Simulation summary

Crystal & Symmetry & Case & Functional & Remark & Result & measured \\
\hline
Cs2K2ZnP2 & R-3m & - & SOGGA & - & lowest optical phonon at the zone centre (negative if imaginary) 40.51 cm⁻¹ & - \\
TaV2Ru & F-43m, No. 216 & - & DFT-HSE06 & doubtful: it includes the strain energy of another functional's geometry & formation energy -0.34 eV per atom & - \\
Sr5Se4Te & Immm, No. 71 & - & DFT-r2SCAN & - & volume 32.2 Å³ per atom & - \\
ScHfTaO6 & P42nm, No. 102 & +1.5% axial strain in the [100] direction & DFT (LDA) & - & calculated smallest direct gap 3.392 eV & - \\
InCu & P63/mmc, No. 194 & at a pressure of 20 GPa & DFT-HSE06 & - & density of states within about 0.2 eV of the Fermi level 0.338 states/eV per atom; mean Fermi velocity 12.86 10⁵ m/s & - \\
NiAs-type MgSe & - & +0.75% biaxial strain parallel to (0001) & r2SCAN+D3(BJ) & - & energy relative to the unstrained cell 1.121 meV/atom; mean in-plane stress, positive in tension 1.209 GPa & - \\
CaPt3B2 & P6/mmm, No. 191 & - & DFT-r2SCAN & - & density 12.81 g/cm³; mean distance to the nearest neighbour 2.414 Å; lattice constant a 5.429 Å; lattice constant c 3.286 Å; mean distance from the Pt site to its 4 nearest neighbours 2.270 Å & - \\
MgHfPd2 & Fm-3m & +2% biaxial strain in the (111) plane & DFT-r2SCAN & - & calculated band gap 0.00 eV & - \\
c-BAs & - & at a pressure of 3 GPa & GFN1-xTB (tight binding) & - & volume 12.8 Å³ per atom & BAs (F-43m) at ambient pressure: volume = 13.63 Å³/atom (diffraction) \\
Pb2HgSeTe2 & Imm2 & - & DFT (LDA) & - & volume 28.6 Å³ per atom & - \\
InAlPSb & Pm & - & PET-OMat-S (machine-learned potential) & - & transverse speed of sound in a polycrystal 2.514 km/s; elastic Debye temperature 274.6 K & - \\
RbNaZnS2 & C2/c, No. 15 & - & DFT-r2SCAN & - & electron effective mass 0.28 electron masses & - \\
MgNdPtGe2 & I-4m2, No. 119 & - & DFT-PBEsol & - & density of states within about 0.2 eV of the Fermi level 1.337 states/eV per atom; spin polarisation near the Fermi level 78.86 %; largest spin moment on one atom 3.252 μB & - \\
Mg4PdTl & I422, No. 97 & - & DFT-PBEsol & without LO-TO splitting & highest zone-center phonon 255 cm⁻¹ & - \\
InAlTe2 & C2/m, No. 12 & - & DFT-HSE06 & - & lowest optical phonon at the zone centre (negative if imaginary) -29.15 cm⁻¹ & - \\
Cu2Ga2STe3 & C2, No. 5 & -1% biaxial strain parallel to (001) & DFT-HSE06 & - & calculated band gap 1.50 eV & - \\
Ba2Ni3S5 & Cmmm, No. 65 & - & DFT-r2SCAN & - & formation energy -1.06 eV per atom & - \\
B1 ZrN & - & +1.2% axial strain in the [001] direction & DFT (LDA) & - & volume 11.7 Å³ per atom & unstrained ZrN (Fm-3m): volume = 11.99 Å³/atom (diffraction) \\
Na2SnBr4 & Cmmm, No. 65 & - & DFT-r2SCAN & - & formation energy -1.48 eV per atom & - \\
Ga8P7As & P3m1, No. 156 & - & DFT-HSE06 & - & calculated smallest direct gap 1.865 eV & - \\
NaBrF2 & P63/mmc, No. 194 & - & DFT-r2SCAN & - & lowest optical phonon at the zone centre (negative if imaginary) -42.76 cm⁻¹; mean electronic relative permittivity 2.361; long-wavelength refractive index (mean over directions) 1.537 & - \\
BaRh2Sn2 & I4/mmm, No. 139 & - & DFT-PBEsol & - & bulk modulus 73 GPa & - \\
OsIr3 & Cmmm & - & HSEsol+SOC & - & density of states within about 0.2 eV of the Fermi level 0.652 states/eV per atom; mean Fermi velocity 7.454 10⁵ m/s & - \\
Fe4Ir & I4/m, No. 87 & +3% uniaxial deformation along [110], cell otherwise fixed & DFT-PBEsol & - & density of states within about 0.2 eV of the Fermi level 0.920 states/eV per atom; spin polarisation near the Fermi level 7.88 %; largest spin moment on one atom 2.551 μB; energy relative to the unstrained cell 10.22 meV/atom; uniaxial stress, positive in tension 8.934 GPa & - \\